We ran DFT (r2SCAN) on BeZnGe2As4 (I-4) (remark: without LO-TO splitting) and found that its highest Γ-point phonon frequency is 508 1/cm.
We ran SevenNet-l3i5 (machine-learned potential) on Fe1 In1 Rh2 (P4/mmm, no. 123) (at 6 GPa) (remark: doubtful: it relaxed to a cell whose proportions differ from the given one's by over 8%; without LO-TO splitting) and found that its highest Γ-point phonon frequency is 206 1/cm.
When Cs2 Hg1 Po2 (C2/m, no. 12) is calculated with DFT-PBEsol (remark: without LO-TO splitting), the highest Γ-point phonon frequency is 170 1/cm.
When Ca1 Ge1 Ni1 Sn2 (I4mm, no. 107) is calculated with MACE-MPA-0 (machine-learned potential) (remark: without LO-TO splitting), the highest Γ-point phonon frequency is 244 1/cm.
We ran PET-MAD-S 1.6 (machine-learned potential) on KLiTa2O6 (Pmm2) (remark: without LO-TO splitting) and found that its highest Γ-point phonon frequency is 832 1/cm.
We ran EAM (force field) on Fe7Ni (Im-3m) (remark: without LO-TO splitting) and found that its highest Γ-point phonon frequency is 317 1/cm.
We ran r2SCAN+D3(BJ)-ATM on ordered Sr0.5Ca0.5O (I41/amd, no. 141) (-1.5% uniaxial strain along [110]) (remark: without LO-TO splitting) and found that its highest Γ-point phonon frequency is 362 1/cm.
We ran PET-OMat-S (machine-learned potential) on Cu2 Ge1 S1 Te2 (Imm2, no. 44) (remark: without LO-TO splitting) and found that its highest Γ-point phonon frequency is 273 1/cm.
When cinnabar-type cadmium telluride (P3121, no. 152) (+1% uniaxial strain along [1-100], other dimensions held) is calculated with Stillinger-Weber (force field) (remark: without LO-TO splitting), the highest Γ-point phonon frequency is 142 1/cm. Experiment gives unstrained CdTe (F-43m) a highest zone-centre phonon of 141 cm⁻¹ (Raman scattering).
We ran DFT-PBEsol on Mo3Al (Immm) (remark: without LO-TO splitting) and found that its highest Γ-point phonon frequency is 374 1/cm.
When InGa3P3Sb (Pm) (+4.5% shear strain between [010] and [100]) is calculated with MACE-MPA-0 (machine-learned potential) (remark: without LO-TO splitting), the highest Γ-point phonon frequency is 327 1/cm.
When Cu1 Ni2 Sn1 (I4/mmm, no. 139) is calculated with DFT (r2SCAN) (remark: without LO-TO splitting), the highest Γ-point phonon frequency is 244 1/cm.
When Li1 Ni2 P2 (I4/mmm, no. 139) (+1.5% biaxial strain in the (001) plane) is calculated with PET-OMat-S (machine-learned potential) (remark: without LO-TO splitting), the highest Γ-point phonon frequency is 475 1/cm.
We ran DFT-PBEsol on Pt2 Y2 Zn1 (Immm, no. 71) (remark: without LO-TO splitting) and found that its highest Γ-point phonon frequency is 216 1/cm.
We ran DFT (r2SCAN) on copper germanium sulfide (Imm2, no. 44) (remark: without LO-TO splitting) and found that its highest Γ-point phonon frequency is 397 1/cm.
We ran PET-OMAD-S (machine-learned potential) on cadmium oxide (Fm-3m, no. 225) (-2.25% biaxial strain in the (110) plane) (remark: without LO-TO splitting) and found that its highest Γ-point phonon frequency is 322 1/cm. Experimentally, unstrained CdO (rocksalt, Fm-3m) has a highest zone-centre phonon of 262 cm⁻¹ (infrared measurements).